tetragonal FeRuBa2O6 (space group P4/mmm), P4/mmm-type order, 67% pairs of dissimilar atoms by DFT (PBEsol) (remark: doubtful) → energy relative to the Fm-3m order -8.491 meV/atom
BaRhPO6 (space group P-31c) by MACE-MPA-0 (machine-learned potential) → shear modulus (Hill average) 40.36 GPa, Young's modulus (Hill average) 107.8 GPa, elastic constant C11 203.2 GPa, elastic constant C12 103.2 GPa, elastic constant C13 53.06 GPa, elastic constant C33 170.6 GPa
monoclinic Zr2La2O7 (space group C2/m) by SCAN+rVV10 → volume 17.9 Å³ per atom; vs lab value: Zr2La2O7 (Fd-3m): volume = 14.35 Å³/atom (diffraction)
tetragonal RuCaBa2O6 (space group I4/m) by DFT-LDA (remark: not the ground state) → magnetic moment 0.16 μB per atom